At the PBEsol level, Co5 Cu1 Ni6 in No. 65 shows a density of states within about 0.4 eV of the Fermi level of 1.104 states/eV per atom, a spin polarisation near the Fermi level of -67.99 % and a largest spin moment on one atom of 1.757 μB.
According to MVS, neutral interstitial carbon (Cᵢ) in P1 Si1 Te2 Y4 in No. 10 (cell size N_atoms = 32) has a density of states within about 0.4 eV of the Fermi level of 0.276 states/eV per atom.
At the PBEsol level, a neutral thorium monovacancy (V_{Th}) in β-thorium disilicide (supercell of 24 atoms, under silicon-rich conditions) shows a defect formation energy of 2.25 eV.
At the optB86b-vdW level, a 2D form of Mg1 P1 Se3 in No. 148 (3-layer) shows an ionization energy of 6.07 eV.
According to r²SCAN, C4 Mg1 Sr1 in No. 12 has a calculated band gap of 2.01 eV.
At the PET-OMAD-S (machine-learned potential) level, the (100) face of Pt1 Zn1 Zr4 in No. 12 (21.7 Å thick film) shows a surface energy of 2.03 J/m2.
According to PET-OMat-S (machine-learned potential), HfMo2N3 in P6322 has an energy of formation of -0.82 eV/atom.
At the DD-RSH-CAM level, antimony substituting for phosphorus (Sb_{P}) in monazite-type bismuth phosphate in No. 14 (1 out of 4) shows a calculated widest gap near the Fermi level of 5.585 eV and a calculated gap between filled and empty levels of 5.585 eV. In experiments on undoped BiPO4 (P21/c), the band gap is 3.92 eV (powder, diffuse reflectance).
At the HSE06 level, the (001) face of Ca3 In1 Mg1 in No. 63 (10.9 Å thick film) (remark: doubtful: it includes the strain energy of another functional's geometry) shows a surface energy of 0.60 J/m2.
At the PBEsol level, tungsten substituting for strontium (W_{Sr}) (site 1 of 2) in Li1 O9 Ru2 Sr3 in No. 147 (1 out of 9) (remark: doubtful: the cell's symmetry or starting geometry may have kept it from a lower structure) shows a substitution energy of 4.39 eV.
At the r²SCAN level, a neutral zirconium monovacancy (V_{Zr}) in N3 Ti2 Zr1 in No. 164 (cell size N_atoms = 48) shows a density of states within about 0.4 eV of the Fermi level of 0.367 states/eV per atom.
At the LDA level, the (100) surface of LaCoIrGe2 in I-4m2 (8.2 Å film) shows a work function of 4.24 eV.
At the r2SCAN+D3(BJ) level, a 2D form of At2 F1 La1 in No. 160 (4-layer) shows a cleavage energy of 0.25 J/m2.
According to r²SCAN, Al4Zr2C5 in R-3m has a density of states within about 0.4 eV of the Fermi level of 0.151 states/eV per atom.
At the rev-vdW-DF2 level, a neutral arsenic monovacancy (V_{As}) (next to 3 Hf and 3 Sr) in As4 Hf3 Sr1 in No. 194 (cell size N_atoms = 48) shows a density of states within about 0.4 eV of the Fermi level of 0.375 states/eV per atom.
At the PBE0 level, a neutral phosphorus antisite on the arsenic site (P_{As}) (site 2 of 2) in ordered In₀.₁₂₅Ga₀.₈₇₅P₀.₇₅As₀.₂₅ in No. 8 (cell size N_atoms = 32) shows a calculated widest gap near the Fermi level of 2.682 eV and a calculated gap between filled and empty levels of 2.682 eV.
According to PBEsol, As substituting for Te in ZnGaAlSe3Te in P1 (1 in 5) has a net spin moment of the cell of 1 μB and a largest spin moment on one atom of 0.331 μB.
According to TASK, the (110) face of Mn1 Ta2 W1 in No. 123 (11.0 Å thick film) (remark: doubtful: a missing or small moment may come from starting with too little spin, or none) has a density of states within about 0.2 eV of the Fermi level of 0.708 states/eV per atom.
At the AM05 level, Ag2 Al4 Cu1 in No. 8 shows a density of states within about 0.4 eV of the Fermi level of 0.317 states/eV per atom.
According to r²SCAN, a neutral Nb-on-Sb antisite in Nb5GaSb2 in C2/c (32-atom cell) has a mean outward shift of the defect site's first shell of neighbours of -0.023 Å and a largest shift of a host atom of 0.128 Å.
At the PBEsol level, the (112̄0) face of K1 O6 Ru1 Te1 in No. 149 (10.4 Å thick film) (remark: not the ground state; doubtful: the gap is so narrow that the bands may be crossed or inverted) shows a calculated band gap of 0.08 eV.
According to PBEsol, the (100) face of Bi2 Se2 Te1 in No. 71 (10.6 Å thick film) has a surface energy of 0.46 J/m2.
According to HSE06, hexagonal-diamond germanium in No. 194 has a calculated widest gap near the Fermi level of 0.397 eV and a calculated gap between filled and empty levels of 0.397 eV.
At the PBEsol level, the (11-20) surface of MgV4AlC2 in P-6m2 (4.4 Å film) shows a work function of 3.93 eV.